SevenNet-0 (machine-learned potential) run on YInCO (R-3m) (remark: without LO-TO splitting) finished: highest zone-center phonon frequency = 522 cm⁻¹
HSE run on NaB6C (Amm2) finished: calculated band gap = 2.40 eV
DFT-LDA run on TaW3Cu2 (#65) finished: density of states within about 0.2 eV of the Fermi level = 0.631 states/eV per atom
PET-MAD-S 1.6 (machine-learned potential) run on Li4RhAg3 (#166) finished: formation energy = -0.14 eV per atom
GGA-PBEsol run on ErNiSb (#216), fixed ErNiBi cell finished: net magnetic moment = 0.94 μB per atom
HSE run on BaCdO2 (#129), fixed BaZnO2 cell finished: calculated smallest direct gap = 3.822 eV, median energy of the optical transitions = 9.619 eV
DFT-LDA run on Y2ScInN4 (#65) finished: formation energy = -1.56 eV per atom
LAK run on SrAuO2 (#123) finished: density of states within about 0.2 eV of the Fermi level = 0.117 states/eV per atom
DFT-LDA run on Mn2AgSnS4 (I-4) (remark: doubtful: it includes the strain energy of another functional's geometry) finished: formation energy = -0.35 eV per atom
GGA-PBEsol run on Ni5GaAs (#123), fixed Ni5MgAs cell finished: calculated band gap = 0.00 eV
GAM run on Hf2Pd3Au4 (C2/m), +2.4% uniaxial strain along [010] finished: density of states within about 0.2 eV of the Fermi level = 0.378 states/eV per atom
GGA-PBEsol run on vanadyl phosphate (VPO5) (#15) (remark: doubtful: two programs disagree under PBEsol) finished: volume = 11.4 Å³ per atom [experimental value: VPO5 (Pnma): volume 11.87 Å³/atom (diffraction)]
SevenNet-l3i5 (machine-learned potential) run on SrSi4O9 (#188), fixed BaSi4O9 cell finished: elastic constant C44 = 57.62 GPa, Poisson's ratio (Hill average) = 0.262, longitudinal speed of sound in a polycrystal = 8.003 km/s, transverse speed of sound in a polycrystal = 4.547 km/s, elastic Debye temperature = 645.3 K
GGA-PBEsol run on CsRbMnF5 (#47) finished: formation energy = -2.70 eV per atom
CHGNet 0.3.0 (machine-learned potential) run on titanium dioxide(B), ε_[100] = -0.5%, uniaxial finished: volume = 12.2 Å³ per atom [experimental value: unstrained TiO2 (P42/mnm): volume 10.39 Å³/atom (300 K, diffraction)]
SevenNet-0 (machine-learned potential) run on TlUF6 (#148) finished: formation energy = -3.13 eV per atom